Sn3U (space group P4/mmm), (110)-plane biaxial strain: +1.5% by PBEsol (remark: doubtful: the result may have an error that comes from the set-up or the analysis) → maximum spin magnetic moment on a single atom 1.910 Bohr magnetons
NbZr2CrN4 (space group I-4m2), in the ferromagnetic phase by HSE06 → maximum spin magnetic moment on a single atom 3.224 Bohr magnetons
AuNdO2 (space group R-3m) by HSE06 → maximum spin magnetic moment on a single atom 2.824 Bohr magnetons
ScCr2AlO6 (space group R3), +0.8% uniaxial strain along [0001] by PBEsol+SOC → maximum spin magnetic moment on a single atom 2.801 Bohr magnetons, max. abs. orbital moment on a single atom 0.029 Bohr magnetons
Cr2Mg2O7 (space group C2/m), uud spin arrangement by HSE06 → maximum spin magnetic moment on a single atom 1.099 Bohr magnetons, magnetic energy difference ΔE vs. the FM-start calculation -88.38 meV per Cr atom
V2ZrSe4Te2 (space group P3m1), in the ferromagnetic phase by HSE06 → maximum spin magnetic moment on a single atom 1.804 Bohr magnetons
PbMn2Cl6 (space group P-31m) by r2SCAN → maximum spin magnetic moment on a single atom 4.526 Bohr magnetons
FeS6F2 (space group P-1), spins ferromagnetic by rev-vdW-DF2 → maximum spin magnetic moment on a single atom 3.501 Bohr magnetons
Pt2VMoS8 (space group P2) by HSE06 (remark: doubtful) → maximum spin magnetic moment on a single atom 1.637 Bohr magnetons
Rb2CrCl2Br2 (space group I4/mmm), spins alternating (101) planes by HSEsol → maximum spin magnetic moment on a single atom 3.668 Bohr magnetons
Ni2MnTaO6 (space group R3) by HSE06 → maximum spin magnetic moment on a single atom 3.891 Bohr magnetons
ZnRhCa2O6 (space group C2/m), under 10 GPa pressure by HSE06 → maximum spin magnetic moment on a single atom 1.585 Bohr magnetons
CrNaSe2 (space group P-3m1) by HISS → maximum spin magnetic moment on a single atom 3.149 Bohr magnetons [experiment: CrNaSe2 (R-3m): ordered moment 2.36 μB (for Cr, powder neutron diffraction)]
AgRuF6 (space group R-3), under uniaxial strain of +1.2% in the [0001] direction by PBEsol → maximum spin magnetic moment on a single atom 1.975 Bohr magnetons, elastic strain energy 0.092 meV atom⁻¹, uniaxial stress (tension positive) 0.209 GPa
CrFCl2 (space group Immm), +2% biaxial (001) strain at constant perpendicular cell length by DD-r2SCANH → maximum spin magnetic moment on a single atom 2.966 Bohr magnetons
MoCr2Te6 (space group C2/m) by HSE06 (remark: doubtful) → maximum spin magnetic moment on a single atom 3.150 Bohr magnetons
double perovskite PtCoLa2O6, in the ferromagnetic phase by r2SCAN → maximum spin magnetic moment on a single atom 2.566 Bohr magnetons [experiment: PtCoLa2O6 (monoclinic double perovskite, P21/c): ordered moment 2.8 μB (for Co, 12 K, neutron powder diffraction)]
Li14Mn2O9 (space group P-3), +1% biaxial strain in the (0001) plane by HISS → maximum spin magnetic moment on a single atom 4.127 Bohr magnetons, elastic strain energy 0.859 meV atom⁻¹, direction-averaged in-plane stress σip (positive for tension) 1.474 GPa
Sr2LaRuO6 (space group P4/mmm) by PBEsol → maximum spin magnetic moment on a single atom 1.899 Bohr magnetons
RuY2LiO6 (space group P21/c), cell parameters taken from LiLa2RuO6 by PBEsol → maximum spin magnetic moment on a single atom 1.941 Bohr magnetons
TaCr3Cu2S8 (space group R-3m), uud spin arrangement by HSE06 → maximum spin magnetic moment on a single atom 2.724 Bohr magnetons, magnetic energy difference ΔE vs. the FM-start calculation 25.50 meV per Cr atom
FeAlAg2Cl6I2 (space group P1), ↑↓↑↓ spin stacking of (010) planes by PBEsol → maximum spin magnetic moment on a single atom 3.563 Bohr magnetons, total energy with respect to the ferromagnetically initialised solution -11.64 meV per Fe atom
V2NbO6 (space group P42/mnm) by HSE06 → maximum spin magnetic moment on a single atom 1.478 Bohr magnetons
Mn2Ag2NiO6 (space group R3) by SCAN0 → maximum spin magnetic moment on a single atom 2.981 Bohr magnetons